| formula | space group | case | method | remark | result | experiment |
|---|---|---|---|---|---|---|
| TiPd2Zn3 | P4mm | - | PBEsol | - | volume 14.3 Å3/atom | - |
| cubic Li2KSb | Fm-3m | - | PBEsol | - | volume 22.6 Å3/atom | - |
| hexagonal In3Ag4Au | P-6m2 | - | PET-OMat-S (machine-learned potential) | - | volume 21.1 Å3/atom | - |
| HgPb3S3Se | R3m | - | PBEsol | doubtful | conduction-band effective mass 0.22 mₑ | - |
| Cu2HgGeS2Te2 | Fmm2 | - | PBEsol | - | compression modulus 63 GPa | - |
| rhombohedral RhLa2 | R-3m | - | TM | - | volume 30.2 Å3/atom | - |
| NbAuAl2 | P4/mmm | +1% biaxial strain in the (100) plane | r2SCAN | without LO-TO splitting | ω_max(Γ) 327 cm-1 | - |
| tetragonal WTi2Mg | P4/mmm | - | HISS | - | volume 17.7 Å3/atom | - |
| monoclinic Sn2AgCsO3 | C2 | - | MACE-MPA-0 (machine-learned potential) | - | volume 25.4 Å3/atom | - |
| orthorhombic Mo9W2Nb | Immm | (010) plane strained biaxially by +1.5%, remaining dimensions unchanged | AM05 | - | density of states N(E) averaged over approximately EF ± 0.4 eV 0.593 states/eV per atom | - |
| orthorhombic SnTi5 | Cmmm | - | r2SCAN | - | density of states N(E) averaged over approximately EF ± 0.2 eV 1.075 states/eV per atom | - |
| SrAg2S2 | I41/amd | - | PBEsol | without LO-TO splitting | ω_max(Γ) 349 cm-1 | - |
| rhombohedral SrCsF3 | R3c | in the unit cell of CsBaF3 | GW (G0W0@PBEsol) | - | calculated electronic band gap 8.93 eV | - |
| CuNiSn4 | R-3m | - | r2SCAN | without LO-TO splitting | ω_max(Γ) 159 cm-1 | - |
| NiAsSe | Pmn21 | - | PBEsol | - | volume 16.7 Å3/atom | NiAsSe (P213): volume 16.66 Å³/atom (diffraction) |
| monoclinic AuNaP2 | Cm | - | PBEsol+D3(BJ) | - | volume 20.8 Å3/atom | - |
| monoclinic Hf3Ca2O8 | C2/m | - | TPSSh | - | calculated minimum direct band gap 5.412 eV | - |
| 1T-HfS2 | P-3m1 | under biaxial strain of -0.75% in the (0001) plane | r²SCAN+D3(BJ) | - | out-of-plane strain normal to (0001) 0.320 % | - |
| trigonal Hg4CdMgTe6 | P3m1 | under biaxial strain of +0.5% in the (0001) plane | HSE06 | - | volume 35.3 Å3/atom | - |
| cubic ordered Cd0.25Hg0.75O | Pm-3m | - | HSE06 | - | calculated electronic band gap 0.00 eV | - |
| tetragonal CdK2GeO4 | I-4 | - | DD-r²SCANH | - | calculated minimum direct band gap 5.784 eV | - |
| Rb3TeO3F3 | R3 | on the lattice of Cs3TeO3F3 | r2SCAN | - | mean distance to the closest neighbouring atom 2.249 Å; mean first-shell distance at the Rb site 3.206 Å | - |
| rhombohedral Ga5N2As3 | R3m | at 6 gigapascals | HSE06 | - | calculated electronic band gap 0.00 eV | - |
| CuIn4AlTe8 | P-42m | - | r2SCAN | doubtful: two programs disagree under PBEsol | conduction-band effective mass 0.13 mₑ | - |